Calculated properties

Calculations on Cs$_{2}$Ba(O$_{2}$)$_{2}$ [Ibam] with HSE06 hybrid DFT yield a calculated lowest direct bandgap of 4.35 eV.

With r²SCAN+rVV10, we obtain for MgMn$_{3}$Te$_{4}$ [P-4m2] a formation energy per atom of -0.66 eV/atom.

Calculations on Be3MnN4 [Pmn21] with DFT (PBE) yield a formation energy per atom of -0.56 eV/atom.

With r2SCAN meta-GGA, we obtain for EuB$_{2}$O$_{4}$ (europium(II) metaborate) [Pbcn] (remark: the magnetic order is undecided) a total magnetic moment per atom of 1.00 μB per atom.

Calculations on Ba$_{2}$V$_{3}$O$_{9}$ [P2$_{1}$] with r²SCAN+rVV10 yield a density ρ of 4.67 g/cm³, a signed distance to the hull of all other phases (positive above) of 1 meV per atom and a cohesive energy of 6.21 eV/atom.

Calculations on TlCdICl2 [Imma] with r²SCAN+rVV10 yield a formation energy per atom of -1.11 eV/atom.

In the lab, LiZnP (F-43m) shows a band gap of 2.04 eV (optical measurement at room temperature). With evGW0, we obtain for Nowotny–Juza lithium zinc phosphide a calculated band-gap energy of 2.10 eV.

With a study of an altermagnet's splitting in HSE06 (with r²SCAN's k-mesh correction), we obtain for BiCrO$_{3}$ (bismuth chromite) [Pnma] (remark: from a coarse k-mesh) an average altermagnetic spin splitting (HSE06) of 0.045 eV.